Calculated properties

Within HISS, Fe3GaSi2 (#191) is found to have an electronic density of states near the Fermi level (within about 0.4 eV) of 0.199 states/eV per atom, a spin polarization ratio near the Fermi energy of -20.44 % and a maximum local spin moment of 2.465 Bohr magnetons.
As measured, undoped CdGeAs2 (chalcopyrite, I-42d) has a band gap of 0.54 eV. Within r²SCAN, Sc substituting for Cd in chalcopyrite cadmium germanium arsenide (#122) (1 in 10) is found to have a calculated largest gap near E_F of 0.317 eV and a calculated gap between the highest occupied and lowest unoccupied levels of 0.000 eV.
A neutral Al-on-Hf antisite (6-fold site) in Hf3AlN2 (#194) (48-atom cell) was studied in HSE06, where its electronic density of states near the Fermi level (within about 0.4 eV) equals 0.280 states/eV per atom.
A neutral vacant Co site in CoI3 (#12) (32-atom cell) was studied in BEEF-vdW (remark: doubtful), where its net magnetic moment of the simulation cell (spin only) equals 0.087 Bohr magnetons and its maximum local spin moment equals 0.069 Bohr magnetons.
Within LDA, a neutral Au-on-Ni antisite in NiAu4Cu2 (#139) (28-atom cell, from the pure elements) (remark: doubtful: it includes the strain energy of another functional's geometry) is found to have a ΔE_f of -0.13 eV.
Within HSE06, a thin film exposing the (001) face of Sr2PdIn2 (about 11 Å thick (on the ordered crystal's own axes), with Sn for the outermost In) is found to have an electronic density of states near the Fermi level (within about 0.2 eV) of 0.392 states/eV per atom.
Within r²SCAN, a neutral vacant Hg site in HgMnF6 (#148) (32-atom cell) is found to have a mean outward relaxation of the nearest neighbours around the defect of 0.047 angstrom and a largest displacement magnitude among host-lattice atoms of 0.088 angstrom.
Within r²SCAN, YSc5S6(010) surface (#12) (11.0 Å film) (remark: doubtful) is found to have an electronic density of states near the Fermi level (within about 0.2 eV) of 0.424 states/eV per atom.
Within r²SCAN, the (11-20) surface of Nb4AuAlC2 (P-6m2) (6.2 Å film) (remark: doubtful: the cells may differ in a second way, such as a distortion that only some of them made, so their differences needn't come from the stated change) is found to have a surface formation energy of 2.49 J/m².
Within r2SCAN+rVV10, Ca substituting for Pt in 1T-PtS2 (P-3m1) (1 in 9) is found to have a cell length a of 3.566 angstrom, a c lattice constant of 5.318 angstrom and a mean distance between the dopant and its 6 nearest neighbours of 2.673 angstrom.
The (001) surface of CeAgSi2 (Cmcm) (6.2 Å film) was studied in PBEsol, where its surface formation energy equals 1.43 J/m².
The (100) surface of La3Ir (Pnma) (3.7 Å film) was studied in r²SCAN, where its mean nearest-neighbor separation equals 2.736 angstrom, its distance between the top and bottom atomic planes of the slab equals 3.912 angstrom and its shortest interatomic distance equals 2.464 angstrom.
Within PBEsol, a neutral vacant Bi site (site 2 of 3) in Ba5Bi3O (#69) (36-atom cell) is found to have an electronic density of states near the Fermi level (within about 0.4 eV) of 0.216 states/eV per atom.
Mg2IrSi2 (P4/mbm) was studied in r²SCAN, where its electronic density of states near the Fermi level (within about 0.4 eV) equals 0.163 states/eV per atom.
Se substituting for O in a sheet of Ge2O3 (1 in 18) was studied in r²SCAN, where its substitution energy equals 3.54 eV.
Within HISS, Sr3Ga3Ge2TaO14 (#150) is found to have a calculated largest gap near E_F of 6.379 eV and a calculated gap between the highest occupied and lowest unoccupied levels of 6.379 eV.
Pb substituting for Al in WAlO4 (#12) (1 in 6) was studied in r2SCAN-L (remark: doubtful: it includes the strain energy of another functional's geometry), where its substitution energy equals 7.25 eV.
Hg substituting for In (site 1 of 2) in RbAcIn2Br6 (R3) (1 in 6) was studied in PBEsol, where its substitution energy equals 1.29 eV.
Within HSE06, a neutral Sn-on-Se antisite (site 4 of 4) in Pb5Sn2Se7 (#71) (28-atom cell) (remark: doubtful) is found to have a net magnetic moment of the simulation cell (spin only) of 0.500 Bohr magnetons and a maximum local spin moment of 0.112 Bohr magnetons.
As measured, SrRuO3 (Pnma) has a volume of 12.08 Å³/atom (diffraction). Within PBEsol, cubic perovskite SRO (remark: doubtful) is found to have a V/N of 11.9 Å³ per atom.
Ta3Mo (#71) was studied in PET-OMat-S (machine-learned potential), where its V/N equals 17.6 Å³ per atom.
Within PBEsol, Na2TlPO4 (#121) is found to have a V/N of 14.4 Å³ per atom.
A neutral Nb-on-Al antisite (next to 8 Al, 2 Mo, 1 Nb and 1 Ti) in TiNbMo2Al12 (#139) (32-atom cell, from the pure elements) was studied in LDA (remark: doubtful: it includes the strain energy of another functional's geometry), where its ΔE_f equals 1.48 eV.
A neutral P-on-Ga antisite (site 1 of 2) in GaBP2 (#156) (32-atom cell, from the pure elements) was studied in HSE06 (remark: doubtful: it includes the strain energy of another functional's geometry), where its ΔE_f equals 2.39 eV.